Simulation summary

We ran PBE on strontium manganite [Pm-3m] (remark: not the ground state) and found that its volume is 11 Å³ per atom. Experimentally, SrMnO3 (P63/mmc) has a volume of 11.64 Å³/atom (diffraction).
When ordered Ta0.2Nb0.8N [R-3m] is calculated with PBE, the volume is 11 Å³ per atom.
We ran optB88-vdW on CuAu-type copper indium diselenide and found that its volume is 26 Å³ per atom. Measurements on CuInSe2 (I-42d) find a volume of 24.24 Å³/atom (diffraction).
When ordered TiS1.5Se0.5 [P3m1] is calculated with PBE+D3(BJ), the volume is 19 Å³ per atom.
When PbSiGe2 [P3m1] is calculated with PET-OMat-S (machine-learned potential), the volume is 27 Å³ per atom.
We ran vdW-DF2 on rocksalt tin monoselenide and found that its volume is 32 Å³ per atom. In experiments on it, the volume is 27.27 Å³/atom (diffraction).
When GST124 [R3m] is calculated with rev-vdW-DF2, the volume is 31 Å³ per atom.
We ran LAK on ordered AlAs0.5Sb0.5 [R3m] (+2.4% biaxial strain parallel to (10-10)) and found that its volume is 28 Å³ per atom.
We ran PBE on ordered Cd0.5Hg0.5CaS2 [P3m1] and found that its volume is 29 Å³ per atom.
We ran PBEsol on In2SiGeO7 [Cm] (uniaxially strained by +0.8% along [001]) and found that its volume is 13 Å³ per atom.
We ran PBEsol on CoIrNi2Si8 [R-3m] (uniaxially strained by -2% along [0001]) and found that its volume is 13 Å³ per atom.
We ran PBEsol on Ga4Al4P3As5 [Pm] (-0.8% uniaxial strain along [010]) and found that its volume is 22 Å³ per atom.
We ran rigid-ion Morse (force field) on rutile-type zirconium dioxide [P42/mnm] and found that its volume is 13 Å³ per atom. Experimentally, ZrO2 (P21/c) has a volume of 11.74 Å³/atom (diffraction).
We ran PBE+D3(BJ) on 1T-niobium diselenide [P-3m1] and found that its volume is 21 Å³ per atom. Measurements on NbSe2 (P-6m2) find a volume of 22.24 Å³/atom (diffraction).
We ran PBEsol on C11b molybdenum disilicide (at p = 6 GPa) and found that its volume is 13 Å³ per atom. Experimentally, MoSi2 (I4/mmm) at ambient pressure has a volume of 13.42 Å³/atom (diffraction).
When MnNbO4 [Cmmm] is calculated with PET-OMat-S (machine-learned potential) (remark: not the ground state), the volume is 12 Å³ per atom.
When TaRuRhCo [Pmmm] is calculated with PBEsol, the volume is 13 Å³ per atom.
When HfGeO4 [P-4m2] is calculated with r2SCAN, the volume is 10 Å³ per atom. In experiments on HfGeO4 (I41/a), the volume is 10.34 Å³/atom (diffraction).
We ran MACE-MPA-0 (machine-learned potential) on Pd6GeSi2 [P-6] (+1.5% biaxial strain parallel to (0001)) and found that its volume is 15 Å³ per atom.
When Ru3Ni3P4 [Pmm2] (-1.6% uniaxial strain along [001]) is calculated with MACE-MPA-0 (machine-learned potential), the volume is 13 Å³ per atom.
When ordered Ge0.5Si0.5O2 [C2] is calculated with PET-OMat-S+D3(BJ) (machine-learned potential), the volume is 15 Å³ per atom.
When Na2Re2AsP [P4mm] is calculated with PET-OMat-S (machine-learned potential), the volume is 19 Å³ per atom.
When HfTi2Mo3N6 [P3m1] is calculated with PBE, the volume is 10 Å³ per atom.
We ran PBE+U on RbK2Ni2F7 [I4/mmm] and found that its volume is 15 Å³ per atom.
We ran LDA on ScCu2InO4 [C2/m] (-2% biaxial strain parallel to (001)) and found that its volume is 13 Å³ per atom.
When CoCuAl [Imma] (at p = 4 GPa) is calculated with EAM (force field), the volume is 13 Å³ per atom.
When MoGeC2 [P3m1] is calculated with PBEsol, the volume is 12 Å³ per atom.
We ran PBE+D3(BJ) on ReSSe [P3m1] and found that its volume is 18 Å³ per atom.
When TaNb2VO10 [Pm] (uniaxially strained by -2.4% along [010]) is calculated with PBE, the volume is 14 Å³ per atom.
We ran PBEsol on Ge [P63/mmc] and found that its volume is 18 Å³ per atom. As measured, Ge (Fd-3m) has a volume of 22.63 Å³/atom (298 K, diffraction).
We ran SevenNet-l3i5 (machine-learned potential) on In5P2As3 [R3m] and found that its volume is 28 Å³ per atom.
When ordered Si0.5Ge2.5N4 [Pm] (uniaxially strained by +1.5% along [001]) is calculated with r2SCAN+D3(BJ)-ATM, the volume is 12 Å³ per atom.